Simulation summary

| compound | space group | system | functional | remark | result | experimental value |
|---|---|---|---|---|---|---|
| Sn2GeS2Se4 | - | As-for-Se substitution (As_Se) (site 1 of 4) in a sheet, x_As = 25% | DFT-r2SCAN | doubtful | total spin magnetic moment of the cell 0.000 Bohr magnetons; largest on-site spin moment 0.000 Bohr magnetons | - |
| NbMoCr2Al2C2 | P3m1 | neutral vacancy on the Mo sublattice (V_Mo), 32 atoms/cell | DFT (LDA) | doubtful: the average over energy may be far from the value at the Fermi level itself, and can even change the other way | DOS within ~0.4 eV of E_F 0.583 states/eV per atom | - |
| Sc2InN3 | P-3m1 | O-for-N substitution (O_N) (next to 3 In and 3 Sc), 1/12 substitution | DFT-PBE | - | energy of substitution -2.4 eV | - |
| Fe | - | (001)-oriented film, t ≈ 9 Å, outermost Fe atoms replaced with Cu | DFT-PBEsol | - | DOS within ~0.2 eV of E_F 0.813 states/eV per atom; spin polarization ratio near the Fermi energy -41.38 %; largest on-site spin moment 2.415 Bohr magnetons | - |
| Li2ClF | P4/mmm | - | r²SCAN+D3(BJ) | - | volume 13 A^3/atom | - |
| zinc-blende InSb | F-43m | - | DFT-PBE | - | lattice parameter a 6.637 angstrom; crystal density 5.375 g/cm³; average nearest-neighbour interatomic distance 2.874 angstrom; minimum atomic pair distance r_min 2.874 angstrom | a = 6.48 Å (300 K), density 5.775 g/cm³ (cubic, 300 K) |
| Ti2OSSe | P-6m2 | neutral vacancy on the S sublattice (V_S) (6-fold site), 30-atom cell, μ_i = μ_i(pure element) | PET-OMAD-S (machine-learned potential) | doubtful: it includes the strain energy of another functional's geometry | energy of formation 4.3 eV | - |
| GeS | - | neutral Ge antisite on the S site (Ge_S) in a sheet, 32 atoms/cell | TPSS | - | E_vac − E_VBM 5.0 eV | - |
| LaCuO2 | - | (11-20)-oriented film, t ≈ 8 Å, outermost La atoms replaced with In | revTPSS | - | electron affinity χ 3.6 eV | - |
| SnSSe | P3m1 | - | PBE+D3(BJ) | - | calculated direct band gap 1.079 eV | - |
| TiNiSi2 | Pmmm | Ta-for-Ti substitution (Ta_Ti), doped with 25% tantalum and biaxially strained by +1.5% in the (010) plane (tetragonal {110}) | DFT-PBE | - | DOS within ~0.4 eV of E_F 0.502 states/eV per atom | - |
| α-GeTe | R3m | (11-20) face, t_film = 10.4 Å | LAK | doubtful: it includes the strain energy of another functional's geometry | surface formation energy 0.3 J m-2 | - |
| K2Au3 | Immm | (100) face, t_film = 7.3 Å | optB86b-vdW | - | workfunction 3.4 eV | - |
| TaMoC2 | P-6m2 | N-for-C substitution (N_C), 1/24 substitution | r²SCAN+rVV10 | - | energy of substitution -2.1 eV | - |
| SrCdSbF | P4/nmm | (100) surface, 8.9 Å film | HSE06@PBE | - | calculated direct band gap 1.082 eV | - |
| PbMgSe2 | R-3m | (11-20) face, t_film = 4.1 Å | WC | - | E_vac − E_VBM 5.3 eV | - |
| ordered Ba0.5Sr0.5F2 | P4/nmm | (100) face, t_film = 6.3 Å | HSE06@PBE | - | E_vac − E_VBM 7.9 eV | - |
| NbWSe4 | P-6m2 | neutral Se antisite on the W site (Se_W), 24-atom cell, μ_i = μ_i(pure element) | PBE+D3(BJ) | - | energy of formation 4.2 eV | - |
| ordered Sn0.5GeSi1.5N4 | Pm | neutral vacancy on the Si sublattice (V_Si) (site 1 of 3), 28-atom cell, μ_i = μ_i(pure element) | DFT (LDA) | doubtful: it includes the strain energy of another functional's geometry | energy of formation 7.7 eV | - |
| ThB6 | Pm-3m | neutral H interstitial (H_i), B-rich environment, 28 atoms per supercell | DFT-r2SCAN | - | energy of formation 1.2 eV | - |
| MgInAlO4 | R3m | neutral Mg antisite on the Al site (Mg_Al), 28 atoms/cell | DFT-PBEsol | - | average outward displacement of the defect's nearest neighbors 0.115 angstrom; greatest distance moved by any host atom 0.136 angstrom | - |
| rutile HfO2 | P42/mnm | (001) surface, 9.7 Å film | SevenNet-0 (machine-learned potential) | - | surface formation energy 1.7 J m-2 | - |
| WSe2 | P6_3/mmc | neutral vacancy on the W sublattice (V_W), 24-atom supercell at -3% (0001) epitaxial strain | PBE+D3(BJ) | - | average outward displacement of the defect's nearest neighbors -0.091 angstrom; greatest distance moved by any host atom 0.093 angstrom | - |
| ordered Al0.5In0.5 | P4/mmm | - | DFT-PBE | - | crystal density 5.292 g/cm³; average nearest-neighbour interatomic distance 3.116 angstrom; average distance from In to its 12 nearest neighbors 3.162 angstrom; average distance from Al to its 12 nearest neighbors 3.162 angstrom | - |
| BaHfFe2Si2 | P4mm | neutral vacancy on the Fe sublattice (V_Fe), 24 atoms/cell | DFT-PBE | - | DOS within ~0.4 eV of E_F 0.789 states/eV per atom; spin polarization ratio near the Fermi energy -0.58 %; total spin magnetic moment of the cell 0.551 Bohr magnetons; largest on-site spin moment 0.234 Bohr magnetons | - |
| ordered GaTe0.5S0.5 | - | two-dimensional structure | GLLB-SC | - | calculated band gap 2.8 eV | - |
| GeSi2C2Sn | P3m1 | Sb substituting for Ge, 1 in 9 | DFT-r2SCAN | - | energy of substitution 1.7 eV | - |
| Ga3NAs2 | Imm2 | (100) surface, 7.5 Å film | DFT-PBEsol | - | E_vac − E_VBM 5.3 eV | - |
| Ir3Pt | Pmmn | - | MACE-MPA-0 (machine-learned potential) | - | formation energy 0.0 eV per atom | - |
| NiFe | P-6m2 | - | rSCAN | - | DOS within ~0.4 eV of E_F 0.796 states/eV per atom; spin polarization ratio near the Fermi energy -66.77 %; largest on-site spin moment 2.712 Bohr magnetons | NiFe (alloy, Fm-3m): ordered moment 2.6 μB (for Fe, neutron diffuse scattering) |
| CsCrAsPTe7 | P1 | - | SCAN | doubtful: it includes the strain energy of another functional's geometry | enthalpy of mixing ΔH_mix from the C2 end members CsCrP2Te7 and CsCrAs2Te7 0.411 meV per atom | - |
| Ta2Mo | Fmmm | (001) face, t_film = 13.6 Å | PET-MAD-S 1.6 (machine-learned potential) | - | surface formation energy 2.6 J m-2 | - |